Calculated properties

Co6Ga3GeMn6(11-23) surface [#166] by r2SCAN => surface energy 1.97 J/m²
Ni2O5P [#62], double counting: following, bands: pbesol, kelvin: 600 by PBEsol+DMFT at 600 K with no U on the anions => magnetic ions' share of the states at the poorer edge of the gap by DMFT, taken as 0 if there is no gap or a wide band sets it 0.00 %
NaCl-type CaSe by diffusion Monte Carlo on cohesion (with LDA's fixed nodes, against r²SCAN) => correction by diffusion Monte Carlo to the cohesive energy -0.06 eV per atom
PdAl2 [Fm-3m] by revTPSS => density 5.21 g/cm³, states at Fermi level 0.38 per eV per atom
CdCu9K2O26V6 [#6] by a test of r²SCAN+U's magnetic order (no splitting calculated) (remark: not an altermagnet) => mean altermagnetic splitting in HSE06 0.000 eV
H5Na2Ni [#129] by r2SCAN => density 2.10 g/cm³, energy above competing phases 87 meV/atom, cohesive energy 2.48 eV/atom
Ca3MgO4 [#166] by diffusion Monte Carlo on cohesion (with LDA's fixed nodes) => cohesive energy by diffusion Monte Carlo 5.337 eV per atom
zincblende GaP(110) surface by r2SCAN => ionization potential 5.54 eV [lab value: ionisation energy = 5.95 eV ((110) face)]
GePY2 [#63] by r2SCAN => shear modulus 57 GPa, Young's modulus 140 GPa
Hg3In2Te6 [#5] by r²SCAN+rVV10 => density 6.95 g/cm³, energy above competing phases 2 meV/atom, cohesive energy 2.35 eV/atom
Ti2AsTe2 [R-3m] by PBEsol+DMFT at 600 K with a fixed double counting => magnetic ions' share of the states at the poorer edge of the gap by DMFT, taken as 0 if there is no gap or a wide band sets it 0.00 %
CrO5Sr2 [#12] by r²SCAN+U => net magnetic moment 0.00 μB per atom